{"formula": "rhombohedral CaSnF6", "sg": "R-3, #148", "xc": "revPBE", "computed band gap [eV]": 4.95}
{"formula": "B2 CaHg", "observed": "band gap 0 eV (B2 (CsCl type), a metal, no gap)", "xc": "PBE+D3", "computed band gap [eV]": 0.00}
{"formula": "BiSbSe3", "case": "sheet", "xc": "LDA", "computed band gap [eV]": 0.68}
{"formula": "cubic KCdCl3 (potassium cadmium trichloride)", "sg": "Pm-3m, #221", "xc": "PBEsol+D3", "computed band gap [eV]": 1.81}
{"formula": "tetragonal PbZrO3 (lead zirconate)", "sg": "P4mm, #99", "case": "in the PbTiO3 lattice", "xc": "PW91", "computed band gap [eV]": 2.19}
{"formula": "β-zinc pyrovanadate", "sg": "C2/m, #12", "case": "-1.2% uniaxial strain parallel to [100]", "xc": "GW (G0W0 from PBE)", "computed band gap [eV]": 3.64}
{"formula": "orthorhombic CoAuAg2", "sg": "Pmm2, #25", "case": "opposite spins on successive (010) layers", "xc": "LDA", "computed band gap [eV]": 0.00}
{"formula": "tetragonal K2Na2OI2", "sg": "I4/mmm, #139", "case": "+3.6% isotropic strain within the (001) plane", "xc": "PBEsol", "computed band gap [eV]": 1.44}
{"formula": "trigonal MgZn3O4", "sg": "P3m1, #156", "case": "+0.8% isotropic strain within the (0001) plane", "observed": "Mg0.25Zn0.75O (alloy, wurtzite, P63mc): band gap 3.8 eV (film, 300 K, optical absorption)", "xc": "GW (G0W0 from PBEsol)", "computed band gap [eV]": 2.53}
{"formula": "orthorhombic Ge3Si3N8", "sg": "Imm2, #44", "case": "+0.75% uniaxial strain parallel to [100]", "xc": "GLLB-SC", "computed band gap [eV]": 3.75}
{"formula": "2H-silver gallium oxide", "sg": "P63/mmc, #194", "observed": "AgGaO2 (α, delafossite, R-3m): band gap 2.38 eV", "xc": "SCAN", "computed band gap [eV]": 1.06}
{"formula": "monoclinic barium bismuthate", "sg": "C2/m, #12", "case": "-1% uniaxial strain parallel to [010]", "xc": "r²SCAN", "computed band gap [eV]": 0.28}
{"formula": "rock-salt barium selenide", "case": "-0.75% isotropic strain within the (001) plane", "observed": "unstrained BaSe (Fm-3m): band gap 3.6 eV", "xc": "GW (G0W0 from PBE)", "computed band gap [eV]": 3.00}
{"formula": "rhombohedral GeSc2Te4", "sg": "R-3m, #166", "xc": "HSE06", "computed band gap [eV]": 1.27}
{"formula": "monoclinic Al2PCl2Br", "sg": "P2/m, #10", "case": "+4.5% shear, axes [001] and [010]", "xc": "HSEsol", "remark": "doubtful: the cell may not be fully relaxed", "computed band gap [eV]": 2.66}
{"formula": "monoclinic CdHgZn2S4", "sg": "Cm, #8", "case": "-2% isotropic strain within the (100) plane", "xc": "HSE06@PBE", "computed band gap [eV]": 1.84}
{"formula": "γ-TaNO", "case": "+3% (001) biaxial strain, out-of-plane dimension fixed", "observed": "unstrained TaNO (C2/m): optical gap 2.15 eV (roughly, at an unstated temperature)", "xc": "PBE", "computed band gap [eV]": 2.24}
{"formula": "2H-copper aluminum oxide", "sg": "P63/mmc, #194", "case": "+2.4% isotropic strain within the (0001) plane", "xc": "PBE0", "computed band gap [eV]": 4.23}
{"formula": "cubic Ca2PbZrO6", "sg": "Fm-3m, #225", "case": "in the Sr2PbZrO6 lattice", "xc": "HSE06@PBE", "computed band gap [eV]": 4.33}
{"formula": "tetragonal GeSi3O8", "sg": "P-4, #81", "case": "+2.4% isotropic strain within the (001) plane", "xc": "r2SCAN+rVV10", "computed band gap [eV]": 5.67}
{"formula": "orthorhombic NaThCuS3", "sg": "Cmcm, #63", "xc": "PBEsol", "computed band gap [eV]": 1.82}
{"formula": "cubic TiSiO4 (titanium orthosilicate)", "sg": "F-43m, #216", "case": "under 1.5 GPa pressure", "xc": "GW (G0W0 from LDA)", "computed band gap [eV]": 7.30}
{"formula": "cubic Ba2AlNbO6 (barium aluminum niobate)", "sg": "Fm-3m, #225", "xc": "AM05", "computed band gap [eV]": 2.97}
{"formula": "hexagonal WReS2Te2", "sg": "P-6m2, #187", "xc": "revPBE", "computed band gap [eV]": 0.00}